Q: What does DFT-r2SCAN give for MgZn3O4 (space group No. 215) (at 4 GPa)?
A: The volume is 11.5 Å3/atom.

Task: estimate the optB88-vdW result for 2H-WS2 (space group No. 194) (+2% uniaxial strain along [11-20]).
Answer: volume 18.6 Å3/atom
Measurements on unstrained WS2 (P63/mmc) find a volume of 17.68 Å³/atom (diffraction).

Q: What does BEEF-vdW give for Hg7S6Se (space group No. 160)?
A: The volume is 28.4 Å3/atom.

Q: What does DFT-PBEsol give for Mg2HfZn3 (space group P4/mmm)?
A: The volume is 17.1 Å3/atom.

Task: estimate the DFT-r2SCAN result for Ti2Co2NiAl (space group No. 10).
Answer: volume 12.6 Å3/atom

Q: What does BEEF-vdW give for Ti2Ag (space group No. 139)?
A: The volume is 17.5 Å3/atom.

Q: What does HISS give for La7In (space group No. 225) (+4.5% uniaxial strain along [110])?
A: The volume is 36.8 Å3/atom.

Task: estimate the DFT-PBEsol result for NaCuO (space group No. 139).
Answer: volume 15.0 Å3/atom
Measurements on it find a volume of 15.27 Å³/atom (diffraction).

Q: What does PET-OMat-S (machine-learned potential) give for Pb6HgS6Se (space group No. 160) (remark: doubtful: it relaxed to a cell whose proportions differ from the given one's by over 8%)?
A: The volume is 34.8 Å3/atom.

Task: estimate the DFT-HSE06 result for CsKLi2Sn2S4 (space group Cm).
Answer: volume 29.3 Å3/atom

Task: estimate the DFT (LDA) result for Ta9Sn2Pb (space group No. 12).
Answer: volume 18.0 Å3/atom

Task: estimate the DFT-PBEsol result for Ga8PAs6Sb (space group No. 160).
Answer: volume 23.0 Å3/atom

Task: estimate the DFT-HSE06 result for CdHg3Te4 (space group R3m) (at 0.5 GPa).
Answer: volume 34.9 Å3/atom

Task: estimate the DFT-PBEsol result for CuInBr4 (space group I-4).
Answer: volume 30.7 Å3/atom

Q: What does DFT-PBEsol give for AuSnSb2 (space group No. 65)?
A: The volume is 25.2 Å3/atom.

Q: What does r2SCAN+SOC give for Mg2La2Pd (space group No. 139) (+1.5% biaxial strain in the (001) plane)?
A: The volume is 27.8 Å3/atom.

Task: estimate the DFT-PBEsol result for SiIn (space group Amm2).
Answer: volume 20.8 Å3/atom

Task: estimate the optB86b-vdW result for Hf2MoIn (space group No. 123) (at 2 GPa).
Answer: volume 19.4 Å3/atom

Task: estimate the PET-MAD-S 1.6 (machine-learned potential) result for SrCa3Te2S2 (space group Cmmm) (+1.5% biaxial strain in the (001) plane).
Answer: volume 29.6 Å3/atom

Q: What does DFT-PBEsol give for MgScAlO4 (space group No. 160)?
A: The volume is 10.7 Å3/atom.

Task: estimate the SCAN result for CdSnSe2 (space group No. 123).
Answer: volume 24.8 Å3/atom

Q: What does DFT-HSE06 give for TaVSiC3 (space group No. 156)?
A: The volume is 11.8 Å3/atom.

Q: What does SOGGA give for Mg2Sn2P3As (space group No. 5) (+1.5% biaxial strain in the (001) plane)?
A: The volume is 25.6 Å3/atom.

Q: What does optB88-vdW give for YAu2Al2 (space group No. 139)?
A: The volume is 20.2 Å3/atom.

Q: What does LDA+U give for LiAg3HfSe4 (space group No. 215)?
A: The volume is 24.1 Å3/atom.

Q: What does SCAN+rVV10 give for Ti2SnAsTe2 (space group No. 115)?
A: The volume is 20.9 Å3/atom.

Q: What does DFT-PBEsol give for W4C3 (space group No. 65)?
A: The volume is 11.1 Å3/atom.

Q: What does DFT (LDA) give for beta-Sn (space group I41/amd) (+1.6% biaxial strain in the (100) plane)?
A: The volume is 26.4 Å3/atom.
In experiments on unstrained Sn (I41/amd), the volume is 27.06 Å³/atom (298 K, diffraction).

Task: estimate the DFT-r2SCAN result for ilmenite CdSnO3 (space group No. 148) (-1.5% uniaxial strain along [11-20]).
Answer: volume 13.0 Å3/atom

Q: What does DFT-PBEsol give for Ti6N2O (space group No. 162)?
A: The volume is 12.0 Å3/atom.

Task: estimate the AM05 result for Ca4AsPO (space group No. 107).
Answer: volume 21.9 Å3/atom

Task: estimate the DFT-r2SCAN result for Ti2Pd2LiAg (space group No. 38).
Answer: volume 15.5 Å3/atom